First-principles data

rhombohedral dibismuth tritelluride (space group R-3m), 2D sheet, 1L by PBEsol+D3(BJ) → E_vac − E_CBM 4.51 eV; vs experiment: Bi2Te3 (R-3m): electron affinity = 5.2 eV
lithium gallium diselenide (space group R3m), (11-20) face, 4.1 Å thick by MS2 → E_vac − E_CBM 3.51 eV
CdPbSSe (space group R3m), (11-20) surface, 8.2 Å film by HSE06@PBE → E_vac − E_CBM 3.38 eV
Al2TeSe (space group R3m), sheet, 4 layers by PBE+D3(BJ) (remark: doubtful) → E_vac − E_CBM 3.68 eV
trisilicon tetranitride, (0001) slab, approximately 7 Å thick, with As on the outermost N sites by DFT-LDA → E_vac − E_CBM 4.35 eV
GaCu2ScO4 (space group P-3m1), (11-20) face, 6.2 Å thick by DFT-LDA → E_vac − E_CBM 3.92 eV
KH (space group Fm-3m), (110) surface, 7.9 Å film by DFT (PBEsol) → E_vac − E_CBM 0.88 eV
delta-gallium monoselenide, 2D sheet, 2-layer slab by PBE+D4 → E_vac − E_CBM 4.03 eV; vs experiment: GaSe (phase not stated): electron affinity = 3.35 eV
ordered SnS1.5Se0.5 (space group Pm), 2D sheet, 4-layer slab by PBE+D3(BJ) (remark: doubtful) → E_vac − E_CBM 5.55 eV
half-Heusler TiPtGe (space group F-43m), (110) surface, 8.4 Å film by DFT (PBEsol) → E_vac − E_CBM 4.26 eV
Ga3Te2Se, 2D sheet by DFT-LDA → E_vac − E_CBM 3.74 eV
wurtzite indium monophosphide, (10-10) face, 10.9 Å thick by DFT-LDA → E_vac − E_CBM 4.16 eV; vs experiment: InP (zincblende, F-43m): electron affinity = 4.37 eV
zinc-blende MgSe (space group F-43m), (110) surface, 10.5 Å film by PBE+D3(BJ)+SOC → E_vac − E_CBM 3.43 eV
rhombohedral chromic bromide, 2D sheet, 3-layer slab by rev-vdW-DF2 → E_vac − E_CBM 4.94 eV
ordered Sn0.5Si0.5C (space group P63mc), (11-20) face, 6.7 Å thick by DFT (PBE) → E_vac − E_CBM 4.42 eV
ordered PtS0.25Se1.75 (space group Pm), 2D sheet, 1L by DFT (PBEsol) (remark: doubtful) → E_vac − E_CBM 4.27 eV
lanthanum copper oxyselenide (space group P4/nmm), (100) face, 8.0 Å thick by r2SCAN+D4 → E_vac − E_CBM 1.88 eV
tetragonal BaO2 (space group I4/mmm), (001) surface, 10.1 Å film by r2SCAN meta-GGA → E_vac − E_CBM 1.76 eV
WTe2, sheet by DFT (PBE) → E_vac − E_CBM 3.60 eV
ε-InSe (space group P-6m2), sheet, 1 layer by HSEsol → E_vac − E_CBM 4.16 eV; vs experiment: InSe (layered, R3m): electron affinity = 4.45 eV (few layers)
BiSbSeTe2, 2D sheet by HSE06 hybrid DFT (remark: doubtful) → E_vac − E_CBM 4.81 eV
diantimony tritelluride (space group R-3m), 2D sheet, 2-layer slab by HSE06+D3(BJ) → E_vac − E_CBM 4.28 eV
zinc-blende SiGe (space group F-43m), (110) surface, 9.9 Å film, hydrogen-capped by DFT (PBE) → E_vac − E_CBM 3.44 eV
HfSSe (space group Cm), sheet, 1 layer by DFT-LDA → E_vac − E_CBM 5.33 eV
InScYN3 (space group Imm2), (100) face, 10.0 Å thick by DFT (PBE) → E_vac − E_CBM 3.75 eV
W2MoS3Se3 (space group Cm), sheet, 2 layers by optB86b-vdW (remark: doubtful) → E_vac − E_CBM 3.81 eV
mohite (dicopper tin trisulfide), (010) face, 5.7 Å thick by HSE06 hybrid DFT → E_vac − E_CBM 4.81 eV
aluminium nitride (space group P-6m2), 2D sheet, 3-layer slab by HSE06@PBE → E_vac − E_CBM 2.42 eV; vs experiment: AlN (phase not stated): electron affinity = 1.9 eV (clean surface, approximate)
platinum disulphide (space group P-3m1), 2D sheet, 2-layer slab by DFT (PBE) → E_vac − E_CBM 4.75 eV
ordered HgSe0.5Te0.5 (space group Pmc21), (110) face, 7.8 Å thick by HSEsol → E_vac − E_CBM 4.37 eV
TiGeO4 (space group Cmmm), (100) face, 6.4 Å thick by B3LYP → E_vac − E_CBM 4.52 eV
InYN2 (space group I41/amd), (001) face, 7.0 Å thick by HSE06 hybrid DFT (remark: doubtful: the step to a band edge, which was taken from another method's bands, may not hold here) → E_vac − E_CBM 3.66 eV